Within PET-OMAD-S (machine-learned potential), vacancy-ordered double perovskite Br6Rb2Se (Fm-3m) (under 4 GPa) is found to have a cell volume per atom of 27.0 Å^3/atom.

AlNbO4 (Cmcm) was studied in BLYP, where its formation energy from the elements equals -2.91 eV per atom.

Within MACE-MPA-0+D3(BJ) (machine-learned potential), B-O5Ta2 (C2/c) ((001) in-plane biaxial strain of +1.5%) is found to have a cell volume per atom of 12.3 Å^3/atom. Experiment gives unstrained O5Ta2 (Pmmm) a volume of 12.73 Å³/atom (diffraction).

Ni2NpSi2 (I4/mmm) ((110) in-plane biaxial strain of +1.5%) was studied in HSE, where its electron spin polarization in an energy window around E_F equals -3.25 %, its maximum spin magnetic moment on a single atom equals 3.675 Bohr magnetons, its E_strained − E_unstrained equals -26.86 meV per atom and its average in-plane stress (tensile positive) equals 0.939 GPa.

Within PET-OMat-S (machine-learned potential), Ga2MgTe4 (Ama2) is found to have a G_VRH of 13.77 GPa, a Hill-averaged Young's modulus of 34.71 GPa, a highest Γ-point phonon frequency of the simulation cell of 271.2 cm-1, a relative energy vs. I-42m ordering of 12.81 meV per atom, a Poisson's ratio (Voigt–Reuss–Hill average) of 0.260 and a longitudinal wave velocity of the polycrystalline aggregate of 2.990 km/s.

ordered Al0.5In0.25Ga0.25Se0.5S0.5 (Cm) (Cm ordered phase, 67% dissimilar pairs) was studied in vdW-DF-C09 (remark: doubtful: it includes the strain energy of another functional's geometry), where its relative energy vs. the Cm ordering with 0% heteroatomic pairs equals -6.517 meV per atom.

MgCdSTe (R3m) was studied in r²SCAN, where its directionally averaged hole effective mass (harmonic mean) equals 0.359 m₀, its G_VRH equals 15.91 GPa, its Hill-averaged Young's modulus equals 42.88 GPa, its stiffness matrix element C11 equals 72.69 GPa and its stiffness matrix element C12 equals 34.64 GPa.

Within optB88-vdW, AlCaMgSn2 (I-4m2) (keeping the CaMgGa2Al lattice) is found to have an electronic density of states near the Fermi level (within about 0.2 eV) of 0.379 states/eV per atom.

Al4Au3Co (P-3m1) was studied in LDA, where its lowest ω_opt(Γ) (< 0 if imaginary) equals 68.87 cm-1.

O4Ru (C2/c) ((100) in-plane biaxial strain of -1%) was studied in r2SCAN+D3(BJ), where its lattice parameter a equals 9.168 angstrom, its cell length b equals 4.264 angstrom, its c-axis lattice parameter equals 8.188 angstrom, its mass density equals 3.822 g/cm3, its mean nearest-neighbour distance equals 1.688 angstrom and its distance from ruthenium to the closest atom in its first coordination shell equals 1.688 angstrom. Experimentally, unstrained O4Ru (monoclinic, C2/c) has a density of 3.29 g/cm³ (298 K).

W2Pt2S3Se5 (Pm) was studied in TM (remark: doubtful: it includes the strain energy of another functional's geometry), where its formation energy from the elements equals -0.41 eV per atom.

BiNaO6RuSb (R3) ((0001) in-plane biaxial strain of +2.4%) was studied in optPBE-vdW, where its magnetic moment per atom equals 0.10 μ_B/atom.

Within r²SCAN, Mo3N6V2Zr (P3m1) is found to have a cell volume per atom of 9.9 Å^3/atom.

Within GGA-PBEsol, ordered Zr0.5Ti0.5Ir3 (Fm-3m) (uniaxial [001] strain of +1.6%, laterally clamped) is found to have an electronic density of states near the Fermi level (within about 0.2 eV) of 0.738 states/eV per atom, an E_strained − E_unstrained of 4.933 meV per atom and a σ (uniaxial, tension positive) of 6.892 GPa.

AsNiTa2 (P21/m) ((100) in-plane biaxial strain of +1%) was studied in r²SCAN, where its cell volume per atom equals 15.3 Å^3/atom.

Within r2SCAN+D3(BJ), CCl2F2 (Fdd2) is found to have a calculated minimum direct band gap of 6.157 eV.